Calculated properties

rock-salt RbF (space group Fm-3m) was studied in PBE+D3(BJ), where its volume equals 23.0 A^3/atom. As measured, it has a volume of 22.43 Å³/atom (diffraction).